Crystal  Symmetry  Case  measured  Functional  Volume [Å^3/atom]
ordered Si₀.₅Ge₀.₅  No. 186  -3% biaxial strain in the (11-20) plane  -  Tersoff (force field)  20.4
Ni7Si4  P-6m2  -  -  DFT-PBEsol  11.1
ordered Ge₀.₅Sn₀.₅S  No. 99  -  -  rev-vdW-DF2  23.3
Ti₃Mo₃CN₅  No. 156  -  -  DFT-PBE  9.9
TiPtSi  Pnma  -1% biaxial strain in the (010) plane  -  DFT-PBEsol  14.4
MoP  No. 187  -1% biaxial strain in the (0001) plane  unstrained MoP (P-6m2): volume 14.35 Å³/atom (diffraction)  DFT-r2SCAN  14.2
Ba₄BiAs  No. 63  +2.25% biaxial strain in the (100) plane  -  PET-OMAD-S (machine-learned potential)  41.1
Y₂Sc₂BN₅  No. 139  -  -  PET-OMAD-S (machine-learned potential)  12.0
ZrTaSi2  Amm2  -  -  DFT-PBE  16.9
Hf₄WC₅  No. 166  -  -  DFT-PBE  12.1
Ge3Si  R-3m  -  -  PET-MAD-S 1.6 (machine-learned potential)  22.2
MgHgZnS₃  No. 156  -1.6% biaxial strain in the (0001) plane  -  MACE-MPA-0 (machine-learned potential)  23.0